First-principles data

With r2SCAN+rVV10, we obtain for tetragonal Tb5Te4 [I4/m, No. 87] a volume per atom of 30.5 A^3/atom.
In the lab, Ba2GaGeN (P21/m) shows a volume of 26.90 Å³/atom (diffraction). With r2SCAN, we obtain for Ba2GaGeN [P21/m] a volume per atom of 27.0 A^3/atom.
Calculations on hexagonal Ga2Co3Gd [P6/mmm, No. 191] with r2SCAN yield a volume per atom of 14.9 A^3/atom.
Calculations on Mo2TcSe3I [P-1] with r2SCAN+rVV10 yield a volume per atom of 22.1 A^3/atom.
Calculations on hexagonal W5N6 [P6_3/mcm, No. 193] with r2SCAN+rVV10 yield a volume per atom of 10.5 A^3/atom.
Calculations on cubic KNbCl6 (potassium hexachloroniobate(V)) [F-43m, No. 216] with r2SCAN+rVV10 yield a volume per atom of 29.1 A^3/atom.
Calculations on La2ZnO4 [Cmce] with r2SCAN+rVV10 yield a volume per atom of 13.9 A^3/atom.
Measurements on Ni2Mg (P63/mmc) find a volume of 13.29 Å³/atom (diffraction). With r2SCAN+rVV10, we obtain for C36 Ni2Mg a volume per atom of 12.7 A^3/atom.